First-principles data

2H-SnS₂ [P-3m1], at p = 0.5 GPa by PET-MAD-S 1.6+D3(BJ) (machine-learned potential) -> volume 22.5 Å³/atom
B1 CaO, -1.6% strain applied along the [111] axis by PET-MAD-S 1.6+D3(BJ) (machine-learned potential) -> volume 13.5 Å³/atom; vs expt.: unstrained CaO (Fm-3m): volume = 13.95 Å³/atom (298 K, diffraction)
TiTaCu2 [Pmmm] by revPBE -> volume 14.9 Å³/atom
tetragonal ordered Al₀.₅In₀.₅Sb [P-4m2] by DFT (LDA) -> volume 30.6 Å³/atom
trigonal ordered In₀.₅Al₀.₅P [P3m1] by PET-OMAD-S (machine-learned potential) -> volume 22.8 Å³/atom
tetragonal Na₂CuO₂ [I4/mmm] by SevenNet-l3i5 (machine-learned potential) -> volume 14.5 Å³/atom
rorisite (CaFCl) [P4/nmm] by DFT (LDA) -> volume 15.8 Å³/atom; vs expt.: volume = 17.23 Å³/atom (diffraction)
L12 Ni₃Si by DFT-PBE -> volume 10.8 Å³/atom
LiCu2P2 [I4/mmm] by MACE-MPA-0 (machine-learned potential) -> volume 14.6 Å³/atom; vs expt.: volume = 14.43 Å³/atom (diffraction)
Sc2AlN3 [P-3m1] by DFT-PBEsol -> volume 10.2 Å³/atom
rock-salt TiN [Fm-3m], -1.2% uniaxial strain along [110] by DFT-PBE -> volume 9.6 Å³/atom; vs expt.: unstrained TiN (Fm-3m): volume = 9.51 Å³/atom (diffraction)
tetragonal LaLuS₂ [P4/mmm] by r2SCAN+rVV10 -> volume 22.4 Å³/atom